{"formula": "MgZn2Se3", "sg": "I-4m2", "xc": "DFT (r2SCAN)", "hole effective mass (harmonic mean over directions) [m0]": 0.370}
{"formula": "CaLiAs", "sg": "I4/mmm", "xc": "DFT (LDA)", "density of electronic states g(E) within roughly 0.2 eV on either side of the Fermi level [states/eV per atom]": 0.187}
{"formula": "Sr2N2Cl", "sg": "C2/c", "xc": "r2SCAN-L", "volume per atom [Å^3/atom]": 20}
{"formula": "ZrS (zirconium sulfide)", "sg": "P4/nmm", "case": "(001) biaxial strain, ε = +1%", "xc": "PET-MAD-S 1.6 (machine-learned potential)", "volume per atom [Å^3/atom]": 19, "experimental value": "unstrained ZrS (P4/nmm): volume = 19.88 Å³/atom (diffraction)"}
{"formula": "wurtzite SiC", "case": "(11-20) biaxial strain, ε = -0.75%", "xc": "DD-r2SCANH", "computed bandgap energy [eV]": 3.5, "experimental value": "unstrained SiC (2H, P63mc): band gap = 3.33 eV (indirect)"}
{"formula": "Fr2WOCl5", "sg": "I4mm", "case": "+1% biaxial strain in the (001) plane", "xc": "DFT (r2SCAN)", "volume per atom [Å^3/atom]": 32}
{"formula": "Li2Nb2Se3S", "sg": "P3m1", "xc": "LAK", "computed minimum direct energy gap [eV]": 1.269}
{"formula": "intermetallic Y2Pt2Au", "sg": "Immm", "xc": "hybrid DFT (HSE06)", "volume per atom [Å^3/atom]": 21}
{"formula": "Sc2HfInC", "sg": "P4/mmm", "case": "+1.5% uniaxial strain along [110]", "xc": "vdW-DF-cx", "computed bandgap energy [eV]": 0.0}
{"formula": "SrIn2I4 (strontium indium iodide)", "sg": "C2/m", "case": "pressurized to 2 GPa", "xc": "DFT-PBEsol", "remark": "without LO-TO splitting", "highest phonon wavenumber at q = 0 (without LO–TO splitting) [1/cm]": 143}
{"formula": "KClF6", "sg": "R-3", "case": "[11-20] axis strained uniaxially by +0.75%", "xc": "DFT-PBEsol", "remark": "without LO-TO splitting", "highest phonon wavenumber at q = 0 (without LO–TO splitting) [1/cm]": 583}
{"formula": "intermetallic NbW2Mo9", "sg": "Immm", "case": "(010) biaxial strain, ε = -1.5%", "xc": "DFT (r2SCAN)", "cell parameter a [Å]": 4.410, "unit-cell parameter b [Å]": 9.066, "cell parameter along the c axis [Å]": 9.355, "ρ [g/cm³]": 11.76, "average nearest-neighbor distance [Å]": 2.697, "shortest W–X distance (X in the first shell) [Å]": 2.691}
{"formula": "Mg5SeTe4", "sg": "I-4m2", "xc": "PBEsol+SOC", "volume per atom [Å^3/atom]": 32}
{"formula": "TaIrGe (tantalum iridium germanide)", "sg": "F-43m", "xc": "DFT (LDA)", "computed minimum direct energy gap [eV]": 1.540}
{"formula": "KLaCs2I6 (potassium lanthanum cesium iodide)", "sg": "R3", "case": "same cell size and shape as KLaTl2I6", "xc": "r2SCANh", "computed minimum direct energy gap [eV]": 4.724}
{"formula": "HfS (hafnium sulfide)", "sg": "F-43m", "xc": "DFT (LDA)", "density of electronic states g(E) within roughly 0.2 eV on either side of the Fermi level [states/eV per atom]": 1.138, "average electron speed at the Fermi level [10⁵ m/s]": 3.267, "energy per atom referenced to the P-6m2 structure [meV atom⁻¹]": 887.1}
{"formula": "KLiMg2As2 (potassium lithium magnesium arsenide)", "sg": "P4mm", "xc": "PBEsol+D3", "ΔHf [eV atom⁻¹]": -0.7}
{"formula": "CsNaLiLaI6", "sg": "R3", "xc": "PBEsol+D3", "ΔHf [eV atom⁻¹]": -1.8}
{"formula": "cubic Ti2C", "xc": "hybrid DFT (HSE06)", "density of electronic states g(E) within roughly 0.4 eV on either side of the Fermi level [states/eV per atom]": 0.351}
{"formula": "BeZn3S4 (beryllium zinc sulfide)", "sg": "P-43m", "case": "[001] axis strained uniaxially by +0.8%", "xc": "hybrid DFT (HSE06)", "computed minimum direct energy gap [eV]": 3.994}
{"formula": "BiSI", "sg": "C2/m", "xc": "MACE-MPA-0+D3(BJ) (machine-learned potential)", "ΔHf [eV atom⁻¹]": -0.7, "experimental value": "BiSI (Pnma): formation enthalpy = -116.3 kJ/mol (powder, 298 K, decomposition pressure measurements)"}
{"formula": "Cd3PBrI2", "sg": "Pm", "xc": "DFT (r2SCAN)", "volume per atom [Å^3/atom]": 36}
{"formula": "AlGaP2 (aluminum gallium phosphide)", "sg": "P-4m2", "case": "2:2 superlattice", "xc": "GFN1-xTB (tight binding)", "volume per atom [Å^3/atom]": 22}
{"formula": "CsNa2SbSe2S2", "sg": "Fmm2", "xc": "DFT (r2SCAN)", "ΔHf [eV atom⁻¹]": -1.0}
{"formula": "CsCaP", "sg": "P4/nmm", "case": "at 4 GPa", "xc": "DFT-PBEsol", "wavenumber of the lowest-lying optical phonon at the Brillouin zone centre (negative if imaginary) [1/cm]": 59.97, "⟨ε∞⟩": 6.398, "zero-frequency electronic refractive index (directional average)": 2.530}
{"formula": "K2CdGeCl6", "sg": "R3", "xc": "r2SCAN+SOC", "hole effective mass (harmonic mean over directions) [m0]": 0.797}
{"formula": "intermetallic CaLa2Ga3", "sg": "P4/mmm", "case": "[001] axis strained uniaxially by +2.4%", "xc": "DFT (r2SCAN)", "remark": "without LO-TO splitting", "highest phonon wavenumber at q = 0 (without LO–TO splitting) [1/cm]": 177}
{"formula": "AgZnPO4", "sg": "I-4", "case": "+0.8% biaxial strain in the (001) plane", "xc": "revM06", "computed minimum direct energy gap [eV]": 6.359, "ΔE vs. the undeformed cell [meV atom⁻¹]": 0.256, "mean in-plane stress (negative in compression) [GPa]": 0.426}
{"formula": "intermetallic TaW2Nb2", "sg": "I4/mmm", "xc": "DFT-PBEsol", "remark": "without LO-TO splitting", "highest phonon wavenumber at q = 0 (without LO–TO splitting) [1/cm]": 235}
{"formula": "Na2HOCl", "sg": "P4mm", "xc": "evGW0@r2SCAN", "computed bandgap energy [eV]": 7.8}
{"formula": "Ca2ZrTiO6", "sg": "C2/m", "case": "on the lattice of Sr2ZrTiO6", "xc": "DFT-PBEsol", "remark": "without LO-TO splitting", "highest phonon wavenumber at q = 0 (without LO–TO splitting) [1/cm]": 739}
{"formula": "B19 MoPt", "case": "(010) biaxial strain, ε = -0.8%", "xc": "DFT-PBEsol", "density of electronic states g(E) within roughly 0.2 eV on either side of the Fermi level [states/eV per atom]": 0.750, "average electron speed at the Fermi level [10⁵ m/s]": 3.628, "ΔE vs. the undeformed cell [meV atom⁻¹]": 3.917, "mean in-plane stress (negative in compression) [GPa]": -5.178}